Computed values

At the HSE06 level, Ni₂SiO₄ in Fd3̄m shows a calculated band gap of 5.06 eV. At the G0W0 with spin-orbit coupling level, CsK₂YNb₂O₈ in P3̄m1 shows a calculated band gap of 6.87 eV. According to G0W0 with spin-orbit coupling, Ba₆Y₂Ti₄O₁₇ in P6₃/mmc has a calculated band gap of 4.86 eV. According to HSE06, Hg₃AlTe₃Br₃ in R3 has a calculated band gap of 2.11 eV. At the DD-RSH-CAM with spin-orbit coupling level, ZnGaTiN₃ in Cc shows a calculated band gap of 4.35 eV. At the HSE06 level, Sr2GaSbO6 in I4/m shows a calculated band gap of 3.24 eV. When Sr2GaSbO6 (I4/m) is measured, the band gap is 3.52 eV (powder, 295 K, diffuse reflectance). According to HSE06, Mg₃Al₂SnTe₈ in P4̄ has a calculated band gap of 1.35 eV. At the r2SCAN level, SrZnO₂ in Pnma shows a calculated band gap of 2.78 eV. When SrZnO2 (Pnma) is measured, the band gap is 3.95 eV (nanostructure, optical absorption edge). According to HSE06, CaZnHf₂O₆ in R3̄ has a calculated band gap of 5.78 eV. According to HSE06, Ca₃Hf₂O₇ in Cmc2₁ has a calculated band gap of 6.16 eV. At the r2SCAN level, Li2ZnBe3B2O8 in P-4 shows a calculated band gap of 6.12 eV. According to HSE06, monoclinic HfO2 in P21/c has a calculated band gap of 5.69 eV. Experiment gives HfO2 (P21/c) a band gap of 5.7 eV (monoclinic). At the HSE06 level, Al5WO9 in P-3 shows a calculated band gap of 1.14 eV. At the r2SCAN level, MoAl3 in Immm shows a calculated band gap of 0.00 eV. In the lab, MoAl3 (phase not stated) shows a band gap of 0 eV (metallic, no gap). At the LDA level, ZrNi₃Be₂ in Cmmm shows a calculated band gap of 0.00 eV. At the evGW0 level, La₂ScAlO₆ in I4/m shows a calculated band gap of 5.69 eV.